BaCu2O2 in I41/amd by r²SCAN (remark: without LO-TO splitting) → highest Γ-point phonon frequency 612 cm-1
HfS in I41md by BLYP (remark: without LO-TO splitting) → highest Γ-point phonon frequency 339 cm-1
CdAuSn in F-43m by HSE06 (remark: without LO-TO splitting) → highest Γ-point phonon frequency 121 cm-1
Ti2WNi in Fm-3m, +1.5% [001] uniaxial strain by EAM (force field) (remark: without LO-TO splitting) → highest Γ-point phonon frequency 250 cm-1
CrB-type VB, +1.2% biaxial strain parallel to (100) by r²SCAN (remark: without LO-TO splitting) → highest Γ-point phonon frequency 759 cm-1
Co2AlSi2 in P-3m1, -0.75% biaxial strain in the (10-10) plane by HSE12s (remark: without LO-TO splitting) → highest Γ-point phonon frequency 459 cm-1
Sr3CaF8 in I4/mmm by HSE12s (remark: without LO-TO splitting) → highest Γ-point phonon frequency 371 cm-1
Al4RhNi in I422 by PET-OMat-S (machine-learned potential) (remark: without LO-TO splitting) → highest Γ-point phonon frequency 377 cm-1
ZrPd3 in Pm-3m, same cell size and shape as TiPd3 by r²SCAN (remark: without LO-TO splitting) → highest Γ-point phonon frequency 239 cm-1
Ga3Al2N3P2 in R3m by PBEsol (remark: without LO-TO splitting) → highest Γ-point phonon frequency 702 cm-1
SrZrO2S in P4mm by SevenNet-l3i5 (machine-learned potential) (remark: without LO-TO splitting) → highest Γ-point phonon frequency 479 cm-1
rock-salt PbTe, +3.6% [111] uniaxial strain by LDA (remark: without LO-TO splitting) → highest Γ-point phonon frequency 52 cm-1 [experimental value: unstrained PbTe (rocksalt, Fm-3m): highest zone-centre phonon = 31.46 cm⁻¹ (296 K, inelastic neutron scattering)]
Ca2Y2AgAuTe6 in Amm2, +2% biaxial strain parallel to (001) by PBEsol (remark: without LO-TO splitting) → highest Γ-point phonon frequency 175 cm-1
RbScO2 in P63/mmc, +2% uniaxial strain along [1-100] by CAM-B3LYP (remark: without LO-TO splitting) → highest Γ-point phonon frequency 616 cm-1
Be4SO3 in Amm2, +2% biaxial strain in the (001) plane, other dimensions held by r2SCAN+D3(BJ) (remark: without LO-TO splitting) → highest Γ-point phonon frequency 893 cm-1
PbO in I4/m by LDA (remark: without LO-TO splitting) → highest Γ-point phonon frequency 504 cm-1
Zr3Ti3Ge2P in P-62m by MACE-MPA-0 (machine-learned potential) (remark: without LO-TO splitting) → highest Γ-point phonon frequency 365 cm-1
Pt6ZnSb in Fm-3m by PBEsol (remark: without LO-TO splitting) → highest Γ-point phonon frequency 198 cm-1
WNbFe in Imma by HISS (remark: without LO-TO splitting) → highest Γ-point phonon frequency 401 cm-1
BaAg2SnS4 in I222, uniaxially strained by -3.6% along [010], zero transverse strain by HSE06 (remark: without LO-TO splitting) → highest Γ-point phonon frequency 365 cm-1
Ba4N2HCl in R-3m by HSE06 (remark: without LO-TO splitting) → highest Γ-point phonon frequency 733 cm-1
CaZrGeO5 in C2/c by r²SCAN (remark: without LO-TO splitting) → highest Γ-point phonon frequency 857 cm-1
YSc4GaN6 in P-3m1 by PBEsol (remark: without LO-TO splitting) → highest Γ-point phonon frequency 636 cm-1
Al5As3Sb2 in Imm2 by PET-MAD-S 1.6 (machine-learned potential) (remark: without LO-TO splitting) → highest Γ-point phonon frequency 355 cm-1